Calculated properties

Q: What does optB88-vdW give for hafnium titanium oxide (HfTi3O8) in C222, no. 21?
A: The calculated Eg is 2.2 eV.

Q: What does DFT (LDA) give for VOCl in Pmmn (-2.4% biaxial strain in the (001) plane, other dimensions held)?
A: The calculated Eg is 0.0 eV.
Measurements on unstrained VOCl (orthorhombic layered oxyhalide (FeOCl type), Pmmn) find a band gap of 2.0 eV (optical absorption).

Task: estimate the DFT-PBEsol result for β-Ge3N4 in P63/m.
Answer: calculated Eg 2.1 eV

Q: What does DFT-PBEsol give for niobium molybdenum oxide (NbMoO5) in I4mm, no. 107?
A: The calculated Eg is 0.0 eV.

Task: estimate the LDA+SOC result for Ga3N2Sb in P3m1 (+2.25% biaxial strain in the (0001) plane, other dimensions held).
Answer: calculated Eg 0.0 eV

Task: estimate the DFT (LDA) result for CuPt-ordered InGaAs2 in R3m.
Answer: calculated Eg 0.0 eV
In the lab, Ga0.5In0.5As (alloy) shows a band gap of 0.8 eV (polycrystal, 100 K, direct, n = 5e16 to 2.5e18 cm-3, photoconductivity).

Task: estimate the optB86b-vdW result for BiSbTe3 in R3m, no. 160 (pressure: 4.5 GPa) (remark: doubtful: so small a gap may close between the k-points).
Answer: calculated Eg 0.0 eV

Q: What does DFT-PBE give for gallium aluminum antimonide (GaAlSb2) in P2/m, no. 10?
A: The calculated Eg is 0.0 eV.

Task: estimate the HSE06@PBE result for Se5S in P1, no. 1 (+2% uniaxial deformation along [001], cell otherwise fixed).
Answer: calculated Eg 1.6 eV

Task: estimate the PBE+D3(BJ) result for molybdenum tungsten telluride (MoW3Te8) in Pm, no. 6 (-2.4% [100] uniaxial strain).
Answer: calculated Eg 0.0 eV

Q: What does DFT-PBE give for copper indium aluminum oxide (Cu2InAlO4) in C2/m, no. 12?
A: The calculated Eg is 0.7 eV.

Task: estimate the r2SCAN+SOC result for Fe2SSe in P-6m2 (at 2 GPa).
Answer: calculated Eg 0.0 eV

Q: What does DFT-PBEsol give for ZrVF6 in I4/mmm?
A: The calculated Eg is 1.0 eV.

Q: What does rev-vdW-DF2 give for potassium lanthanum ruthenium oxide (KLaRu2O6) in Amm2, no. 38 (+4.5% equibiaxial strain in (001), other strain components zero)?
A: The calculated Eg is 0.0 eV.

Q: What does DFT-HSE06 give for rubidium lead iodide (RbPb2I5) in I4/mcm, no. 140 (under biaxial strain of +2.25% in the (110) plane)?
A: The calculated Eg is 2.7 eV.

Task: estimate the DFT-HSE06 result for a sheet of MoS2.
Answer: calculated Eg 2.2 eV